DFT results

* Cs2TiI2Br4 in I4/mmm: hybrid DFT (HSE06) calculated least direct gap 2.17 eV, calculated band gap with spin-orbit coupling 1.89 eV, calculated least direct gap with spin-orbit coupling 1.94 eV [measured: Cs2TiI2Br4 (alloy, Fm-3m): optical gap 1.13 eV (indirect optical onset)]
* Na4AgF5 in Immm: hybrid DFT (HSE06) calculated least direct gap 4.57 eV, calculated band gap with spin-orbit coupling 3.64 eV
* C8H10Br2Cl4N6O2Pd in P-1: hybrid DFT (HSE06) calculated least direct gap 3.41 eV, calculated band gap with spin-orbit coupling 3.31 eV
* potassium selenide in Pnma: hybrid DFT (HSE06) calculated least direct gap 2.95 eV, calculated band gap with spin-orbit coupling 2.89 eV
* RbLiInBr3 in P21/m: r2SCAN+rVV10 calculated least direct gap 3.30 eV
* NiCo2Mn3(PO4)6 in P1: hybrid DFT (HSE06) calculated least direct gap 1.69 eV
* K3Tm(PO4)2 in P21/m: hybrid DFT (HSE06) (remark: 4f levels left out) calculated least direct gap 7.15 eV
* CsI in Fm-3m: GW (G₀W₀@r2SCAN) calculated least direct gap 6.51 eV, quasiparticle weight at valence top 0.81, quasiparticle weight at conduction bottom 0.86, calculated band gap with spin-orbit coupling 6.20 eV, calculated least direct gap with spin-orbit coupling 6.20 eV [measured: CsI (CsCl type, Pm-3m): band gap 6.1 eV; CsI (phase not stated): band gap 6.2 eV (Tl-activated, approximate)]
* RaCaMgP2 in Cmc21: hybrid DFT (HSE06) calculated least direct gap 1.51 eV, calculated band gap with spin-orbit coupling 1.39 eV, calculated least direct gap with spin-orbit coupling 1.52 eV
* La2GeNbN5 in Cmc21: hybrid DFT (HSE06) calculated least direct gap 1.73 eV, calculated band gap with spin-orbit coupling 1.43 eV
* ordered Rb0.5Li0.5Cl in Cmcm: hybrid DFT (HSE06) calculated least direct gap 6.61 eV, calculated band gap with spin-orbit coupling 6.60 eV
* C12H13NO5 in P-1: hybrid DFT (HSE06) calculated least direct gap 3.72 eV, calculated band gap with spin-orbit coupling 3.58 eV